First-principles data

Calculations on Zr2MnPt9 (P4/mmm, tetragonal) with r²SCAN yield a density of states N(E) averaged over approximately EF ± 0.4 eV of 0.511 states/eV per atom, a spin polarisation in the vicinity of the Fermi level of 10.98 %, a GH of 96.76 GPa, a VRH-averaged elastic modulus E of 255.2 GPa, a c11 of 328.7 GPa and a c12 of 183.5 GPa. As measured, unstrained WAlO4 (C2/m) has a volume of 9.78 Å³/atom (diffraction). Calculations on WAlO4 (Cmmm, orthorhombic) (+0.75% [010] uniaxial strain) with PET-OMAD-S (machine-learned potential) yield an atomic volume of 10.0 Å³ per atom. Calculations on Ti2V3Rh (R-3m, rhombohedral) (lattice parameters set to Hf2V3Rh values) with r²SCAN yield a c33 of 222.0 GPa, a c44 of 70.03 GPa, a ν_VRH of 0.296, a polycrystalline longitudinal sound velocity of 5.879 km/s, a transverse acoustic velocity vT in polycrystalline form of 3.166 km/s and an elastic-constant Debye temperature TD of 416.6 K. With r²SCAN, we obtain for Na2MgCuF6 (R3, rhombohedral) a heat of formation of -2.86 eV atom⁻¹. With GGA-PBEsol, we obtain for BaMnOsO6 (P312, trigonal) (spiral order, spins rotating in 120° steps) a theoretical band gap Eg of 0.00 eV. In experiments on C18H10Cl2O2S2 (P-1) at ambient pressure, the volume is 11.20 Å³/atom (130 K, diffraction). Calculations on C18H10Cl2O2S2 (P-1, triclinic) (3 GPa) with r2SCAN+D4 yield an atomic volume of 9.6 Å³ per atom. Experiment gives PbMoO4 (wulfenite, I41/a) a formation enthalpy of -1051.9 kJ/mol (298.15 K). With r2SCAN+rVV10, we obtain for lead molybdate (PbMoO4) (I4_1/amd, tetragonal) a heat of formation of -1.99 eV atom⁻¹. Calculations on CoCu8 (I4/mmm, tetragonal) with r²SCAN yield a density of states N(E) averaged over approximately EF ± 0.2 eV of 0.328 states/eV per atom, a spin polarisation in the vicinity of the Fermi level of -9.98 % and a largest atomic spin magnetic moment of 1.812 μB. Calculations on CdZnSSe (P6_3mc, hexagonal) (lattice parameters set to MgZnSSe values) with GGA-PBEsol yield an onset of the high-absorption region (α ≥ 10/μm) of 2.899 eV, a spectral reflectance at 589 nm of 23.45 %, an index of refraction at 589 nm of 2.854, an extinction coefficient at 589 nm of 0.244, an index of refraction at 193 nm of 2.179 and an extinction coefficient at 193 nm of 1.903. Calculations on PdZnIn4 (P4/mmm) with PET-OMat-S (machine-learned potential) yield an atomic volume of 23.5 Å³ per atom. With MS0, we obtain for ZrVSb (I4/mmm, tetragonal) a heat of formation of -0.59 eV atom⁻¹. With r²SCAN, we obtain for Ti2Co4CuNi (P4/mmm, tetragonal) (10 GPa) (remark: doubtful) a net spin moment of 0.33 μ_B/atom. Calculations on Li4HF3 (Pm-3m, cubic) (+1.5% [111] uniaxial strain) with HLE17 (remark: doubtful: the differences between the cells may be largely numerical noise or rounding) yield a hole conductivity effective mass (directional harmonic mean) of 3.545 mₑ. In experiments on unstrained MgSe (zinc blende, F-43m), the band gap is 4.05 eV (300 K). Calculations on wurtzite magnesium selenide (ε = -2.25% along [1-100], all other strain components zero) with GW (G₀W₀@PBE) yield a theoretical band gap Eg of 4.29 eV. With LAK, we obtain for Sc2NiAl4Ge2 (I4/mmm, tetragonal) (remark: doubtful: it includes the strain energy of another functional's geometry) a heat of formation of -0.53 eV atom⁻¹. With GGA-PBEsol, we obtain for Zr4WN4 (I4/m, tetragonal) an atomic volume of 12.4 Å³ per atom.